DFT results

According to MACE-MPA-0 (machine-learned potential), hafnium oxide (HfO2) in P42/nmc has an atomic volume of 11.3 A^3/atom. Experimentally, HfO2 (P21/c) has a volume of 11.53 Å³/atom (diffraction).
According to PET-OMat-S+D3(BJ) (machine-learned potential), Cs4HfZrI7Br5 in P1 has an atomic volume of 40.6 A^3/atom.
At the MACE-MPA-0 (machine-learned potential) level, ordered Hf0.5Zr0.5Zn in P4mm shows an atomic volume of 18.6 A^3/atom.
At the MACE-MPA-0 (machine-learned potential) level, Fe6Ni2As3P in Pm shows an atomic volume of 12.2 A^3/atom.
According to DFT-LDA, CaSn2CuO4 in P4mm has an atomic volume of 14.2 A^3/atom.
At the rigid-ion Morse (force field) level, SnSi2O6 in C2 shows an atomic volume of 14.8 A^3/atom.
At the DFT (PBEsol) level, ScGaAl2O6 in R3 shows an atomic volume of 9.5 A^3/atom.
At the DFT-LDA level, face-centered cubic cobalt shows an atomic volume of 10.1 A^3/atom. As measured, Co (Fm-3m) has a volume of 11.13 Å³/atom (diffraction).
According to DFT (r2SCAN), cobalt nickel palladium silicide (CoNiPd2Si8) in Pmmm has an atomic volume of 14.2 A^3/atom.
According to DFT (PBE), WMoSi4 in C2/m has an atomic volume of 13.6 A^3/atom.
At the DFT (PBE) level, Pt3Se4Te2 in C2/m shows an atomic volume of 23.8 A^3/atom.
At the DFT (PBEsol) level, MnFe3 intermetallic in Cmmm shows an atomic volume of 10.9 A^3/atom.